{"compound": "CoNiB", "space_group": "Ima2", "system": "under biaxial strain of -0.5% in the (001) plane", "method": "DFT (PBE)", "cell parameter a [angstrom]": 4.188, "b lattice parameter [angstrom]": 4.949, "length of lattice vector c [angstrom]": 5.002, "density [g/cm³]": 8.229, "average nearest-neighbour interatomic distance [angstrom]": 2.111, "shortest center-to-vertex distance in the Ni coordination polyhedron [angstrom]": 2.121}
{"compound": "RuCo5", "space_group": "P-3m1", "system": "-1.2% biaxial strain in the (0001) plane", "method": "DFT (PBE)", "magnetic moment [μ_B/atom]": 1.3}
{"compound": "Sn2Ge5Pb", "space_group": "P3m1", "method": "DFT (PBEsol)", "average volume per atom [Å³ per atom]": 28}
{"compound": "AgSb2", "space_group": "P21/c", "method": "DFT (PBEsol)", "Hill-averaged shear modulus G_H [GPa]": 17.38, "Hill Young's modulus E_H [GPa]": 46.72, "ν_VRH": 0.344, "longitudinal sound velocity v_l (polycrystalline) [km/s]": 3.285, "transverse elastic wave velocity in the polycrystal [km/s]": 1.602, "elastic Debye temperature θ_D [K]": 175.0}
{"compound": "Th3Tl5", "space_group": "Cmcm", "system": "under biaxial strain of -0.5% in the (001) plane", "method": "DFT (PBEsol)", "average volume per atom [Å³ per atom]": 27}
{"compound": "ordered Si0.5Ge0.5", "space_group": "R-3m", "system": "+2% equibiaxial strain in (0001), other strain components zero", "method": "revPBE", "calculated band-gap energy [eV]": 0.2, "measured": "Si0.5Ge0.5 (alloy, amorphous): optical gap 1.45 eV (film, hydrogenated a-Si,Ge:H, about 50 at.% Ge, glow discharge, Tauc plot)"}
{"compound": "BaSrZrTiO6", "space_group": "Pmm2", "system": "+0.75% [001] uniaxial strain", "method": "DFT (PBE)", "cell parameter a [angstrom]": 5.746, "b lattice parameter [angstrom]": 5.753, "length of lattice vector c [angstrom]": 4.241, "density [g/cm³]": 5.449, "average nearest-neighbour interatomic distance [angstrom]": 2.125, "shortest center-to-vertex distance in the Ba coordination polyhedron [angstrom]": 2.856}
{"compound": "alpha-BiB3O6", "space_group": "C2", "method": "DFT (PBE)", "remark": "doubtful", "b lattice parameter [angstrom]": 5.578, "measured": "a = 7.116, b = 4.993, c = 6.508 Å (monoclinic, crystal structure from earlier work, on the paper's own axes)"}